First-principles data

Calculations on SiGe (P63/mmc) with optB88-vdW yield a mean magnitude of the group velocity on the Fermi surface of 11.70 10⁵ m/s and an energy per atom referenced to the P6̄m2 structure of 417.7 meV/atom.

With LDA, we obtain for GaAlNAs (P3m1, #156) ((0001)-plane biaxial strain: -3%) a mean magnitude of the group velocity on the Fermi surface of 3.799 10⁵ m/s, an energy difference ΔE with respect to the unstrained lattice of 19.02 meV/atom and an average in-plane stress (tensile positive) of -6.536 GPa.

Calculations on B2 CoAl (Pm-3m) with PBE (remark: doubtful) yield a mean magnitude of the group velocity on the Fermi surface of 2.777 10⁵ m/s.

With revPBE, we obtain for CoNiPBr (P3m1, #156) a mean magnitude of the group velocity on the Fermi surface of 2.560 10⁵ m/s and a largest atomic spin magnetic moment of 1.959 μB.

With rev-vdW-DF2, we obtain for L12 Pd₃Pt (remark: doubtful) a mean magnitude of the group velocity on the Fermi surface of 2.540 10⁵ m/s.

Calculations on alpha-zirconium (P6₃/mmc, #194) ((101̄0)-plane biaxial strain: -3%) with PW91+SOC (remark: doubtful) yield a mean magnitude of the group velocity on the Fermi surface of 2.860 10⁵ m/s.

With rev-vdW-DF2, we obtain for WC (P63mc) (on the lattice of WN) a mean magnitude of the group velocity on the Fermi surface of 3.833 10⁵ m/s, a C11 of 468.7 GPa, a C12 of 238.3 GPa, a C13 of 243.7 GPa, a C33 of 663.9 GPa and a C44 of -11.47 GPa.

With PBEsol, we obtain for barium monogermanide (Cmcm, #63) (remark: doubtful) a mean magnitude of the group velocity on the Fermi surface of 3.188 10⁵ m/s.

With PBEsol, we obtain for ordered EuS₀.₅Se₀.₅ (R3̄m, #166) a mean magnitude of the group velocity on the Fermi surface of 1.526 10⁵ m/s and a largest atomic spin magnetic moment of 6.718 μB.

With PBEsol, we obtain for CuZnO2 (R-3m) (at 12 GPa) a mean magnitude of the group velocity on the Fermi surface of 2.462 10⁵ m/s, a spin polarization ratio near the Fermi energy of -72.00 % and an enthalpy relative to the Cm phase of -78.14 meV/atom.

With SCAN, we obtain for HfMoP₂ (Imm2, #44) (-2.4% uniaxial strain parallel to [001]) a mean magnitude of the group velocity on the Fermi surface of 3.342 10⁵ m/s.

Calculations on CsCl-type CaPd (Pm3̄m, #221) with SCAN (remark: doubtful) yield a mean magnitude of the group velocity on the Fermi surface of 5.035 10⁵ m/s.

Calculations on HgZn2Sn (F-43m) (at 4 GPa) with WC yield a mean magnitude of the group velocity on the Fermi surface of 11.77 10⁵ m/s.

Calculations on fluorite-type terbium dihydride with PBEsol (remark: not the ground state) yield a mean magnitude of the group velocity on the Fermi surface of 0.595 10⁵ m/s, a spin polarization ratio near the Fermi energy of -92.81 % and a largest atomic spin magnetic moment of 5.767 μB. As measured, TbH2 (Fm-3m) has an ordered moment of 7.6 μB (for Tb, 4.6 K, neutron diffraction).

With PBEsol, we obtain for CoMn (Pmmn, #59) (remark: doubtful) a mean magnitude of the group velocity on the Fermi surface of 2.449 10⁵ m/s.

With LDA, we obtain for selenium (Pm3̄m, #221) ((001)-plane biaxial strain: +3.6%) (remark: doubtful) a mean magnitude of the group velocity on the Fermi surface of 14.64 10⁵ m/s.

Calculations on IrRhAl (Pmmm, #47) with PBEsol yield a mean magnitude of the group velocity on the Fermi surface of 4.006 10⁵ m/s.

Calculations on TaInO₂ (P6̄m2, #187) with PBEsol (remark: doubtful) yield a mean magnitude of the group velocity on the Fermi surface of 4.434 10⁵ m/s.

With PBE, we obtain for hcp copper (P6₃/mmc, #194) a mean magnitude of the group velocity on the Fermi surface of 9.939 10⁵ m/s.

With r²SCAN, we obtain for L11 NiCu (R-3m) a mean magnitude of the group velocity on the Fermi surface of 3.739 10⁵ m/s.

With LDA, we obtain for nickel trialuminide (R3̄m, #166) ((0001)-plane biaxial strain: +0.75%) (remark: doubtful) a mean magnitude of the group velocity on the Fermi surface of 6.548 10⁵ m/s.

With r²SCAN+rVV10, we obtain for NiW2 (Fm-3m) (remark: doubtful) a mean magnitude of the group velocity on the Fermi surface of 3.708 10⁵ m/s.

With LDA, we obtain for AlCu (R3̄m, #166) ((101̄0)-plane biaxial strain: +1%) (remark: doubtful) a mean magnitude of the group velocity on the Fermi surface of 7.768 10⁵ m/s.

With LAK, we obtain for PdAgCuBi (P3m1, #156) (lattice parameters set to PdAgCuIn values) (remark: doubtful) a mean magnitude of the group velocity on the Fermi surface of 8.724 10⁵ m/s.